DFT results

Formula & Space group & Case & Method & Remark & Result & experiment \\
\hline
La2MnCoSn2 & P-4m2 & - & PBE & - & magnetization M 0.77 Bohr magnetons per atom & - \\
BN & #187 & 2D slab, 3-layer & LDA & - & computed smallest valence-to-conduction band gap at the same k-point 4.316 eV & BN (hexagonal (h-BN), P63/mmc): smallest direct gap = 6.4 eV (film, 300 K, photocurrent spectroscopy) \\
body-centered cubic Mo(001) & - & thickness t = 6.3 Å & PBEsol & - & E$_{vac}$ − E$_F$ 3.90 eV & work function = 4.5 eV (single crystal, (001) face, thermionic emission) \\
HfTaSi & Pnma & (010) surface, 3.6 Å film & PBEsol & - & surface energy γ 2.69 J m⁻² & - \\
WMoSeTe2S & P3m1 & - & PBEsol & doubtful: it includes the strain energy of another functional's geometry & ΔE$_{mix}$ vs. P3m1 WMoSeTe$_3$ and P3m1 WMoSeS$_3$ 44.78 meV/atom & - \\
Te(0001) & #152 & thickness t = 6.0 Å & r2SCAN+D3(BJ) & doubtful: it includes the strain energy of another functional's geometry & surface energy γ 0.39 J m⁻² & - \\
GeSiO$_4$(110) & #20 & thickness t = 10.0 Å & vdW-DF-cx & doubtful: it includes the strain energy of another functional's geometry & surface energy γ 1.04 J m⁻² & - \\
Al$_3$Ga$_3$AsP$_5$ & #8 & - & WC & - & volume 21.0 Å³/atom & - \\
Sr2ZrTiO6 & I4/m & Ca substituting for Sr, 1 in 6 & r2SCAN & - & substitutional energy 0.31 eV & - \\
Zn$_2$Cl$_3$Br & #156 & - & PET-MAD-S 1.6+D3(BJ) (machine-learned potential) & - & volume 21.9 Å³/atom & - \\
ZnAl2 & P-3m1 & - & PBEsol & - & lattice parameter a 2.847 angstrom; c lattice constant 6.674 angstrom; crystallographic density D$_x$ 4.232 g cm⁻³; avg. NN distance r$_{NN}$ 2.745 angstrom; separation of the closest pair of atoms 2.745 angstrom & - \\
LuScSi2O7 & C2 & neutral O vacancy (site 1 of 4), 33-atom cell, from the pure elements & PBEsol & - & ΔE$_f$ 6.01 eV & - \\
GaS & #166 & 2D slab, 4-layer & LDA & - & computed smallest valence-to-conduction band gap at the same k-point 1.641 eV & GaS (3-layer polytype, R-3m): band gap = 2.55 eV (film, room-temperature photoluminescence) \\
In$_2$GaAlN$_4$ & #82 & neutral vacancy on the indium sublattice ($\mathrm{V_{In}}$) (site 1 of 2), 32-atom supercell at +1.5% equibiaxial strain parallel to (001), pure elements as reservoirs & PBE+D3 & doubtful: it includes the strain energy of another functional's geometry & ΔE$_f$ 5.81 eV & - \\
NbC & I4/mmm & P substituting for C, under +1.6% of biaxial strain in the (001) plane, 1 in 16 & vdW-DF-C09 & doubtful: it includes the strain energy of another functional's geometry & substitutional energy 1.06 eV & - \\
HgMgZn$_4$S$_4$Se$_2$ & #8 & - & r2SCAN+D4 & - & directionally averaged hole effective mass (harmonic mean) 0.486 m₀ & - \\